PBEsol0 gives MgCd5S4Te2 (P3m1) a calculated band gap of 1.36 eV.
HSE06 gives LiAg2 (Fd-3m) a calculated band gap of 0.00 eV.
LDA gives Fe7Pb7F34 (C2/m) (remark: not the ground state; doubtful: the gap is so narrow that the bands may be crossed or inverted) a calculated band gap of 0.03 eV.
HSE06+D3(BJ) predicts that In4Bi2Se9 (P-1) has a calculated band gap of 1.06 eV.
HSE06 predicts that RbMgCuTe2 (I-4m2) ([110] axis strained uniaxially by +1%) has a calculated band gap of 2.60 eV.
HSE06 gives Ge4SSeTe2 (P-4m2) a calculated band gap of 0.00 eV.
r²SCAN gives RuCo3Ni (R3m) a calculated band gap of 0.00 eV.
mBEEF predicts that Ru5RhPt2 (P3m1) (+2.25% uniaxial deformation along [11-20], cell otherwise fixed) has a calculated band gap of 0.00 eV.
r²SCAN predicts that lithium niobate-type MgTiO3 has a calculated band gap of 3.89 eV. In experiments on MgTiO3 (geikielite, R-3), the band gap is 3.7 eV.
GLLB-SC predicts that cubic BaZrO3 (Pm-3m) (-3% biaxial strain in the (110) plane) has a calculated band gap of 6.00 eV. Experiment gives unstrained BaZrO3 (Pm-3m) a band gap of 5.02 eV (powder, diffuse reflectance).
HSE06 gives W2Si (P-31m) ((0001) plane strained biaxially by +2%) a calculated band gap of 0.00 eV.
WC gives W5Al2C3 (R-3m) ((11-20) plane strained biaxially by -4.5%) a calculated band gap of 0.00 eV.
HSE06 predicts that MnTiF6 (Fm-3m) (-0.5% biaxial strain in the (111) plane) has a calculated band gap of 3.57 eV.
MS2 gives CaZn2O3 (I-4m2) a calculated band gap of 1.47 eV.
vdW-DF3-opt1 predicts that Pb3CdSe4 (Amm2) (in the Pb3CdS4 lattice) has a calculated band gap of 0.00 eV.
HSE06 predicts that Rb2NbSeCl5 (I4mm) has a calculated band gap of 2.70 eV.
HSE03 predicts that Ni4Cu5Sn3 (P3m1) has a calculated band gap of 0.00 eV.
HSE06 predicts that Zr3TaNb8 (R3m) ((10-10) plane strained biaxially by +0.5%) has a calculated band gap of 0.00 eV.
GGA-PBEsol gives Ni2SnSb (P-6m2) ((11-20) plane strained biaxially by +2.25%) a calculated band gap of 0.00 eV.
HSE06+D3(BJ) gives NiNb2S4Se2 (C2/m) a calculated band gap of 0.00 eV.
B3PW91 gives AlSnTe3 (P-31m) a calculated band gap of 1.40 eV.
r²SCAN predicts that CoNi2Ga (P4/mmm) ((001) plane strained biaxially by -2%) has a calculated band gap of 0.00 eV.
B1WC gives Cs2Cu2SnTe4 (C222) a calculated band gap of 0.87 eV.
GGA-PBEsol gives Ta2W3N5 (Amm2) (+2% biaxial strain in the (001) plane, other dimensions held) a calculated band gap of 0.00 eV.
WC gives HfTa4W5 (P4/mmm) a calculated band gap of 0.00 eV.
HSE06 predicts that Zr3TiO8 (P-43m) (at 5 gigapascals) has a calculated band gap of 5.27 eV.
HSE06+D3 gives C6H4ClNO2 (P-1) (at 1.5 gigapascals) a calculated band gap of 4.38 eV.
HSE06 predicts that Hf3TiRh4Si4 (Cm) has a calculated band gap of 0.00 eV.
evGW0@r2SCAN predicts that Ag2HgSiS4 (Pmn21) ((001) plane strained biaxially by -1.5%) has a calculated band gap of 1.68 eV.
WC predicts that Ca2PtAu (Amm2) (+2.4% uniaxial deformation along [100], cell otherwise fixed) has a calculated band gap of 0.00 eV.
HSE06 predicts that CrPtF6 (P-1) has a calculated band gap of 2.78 eV.
HSE06 gives MgZn4Se4Te (Imm2) (under biaxial strain of -3.6% in the (001) plane, other dimensions fixed) a calculated band gap of 2.42 eV.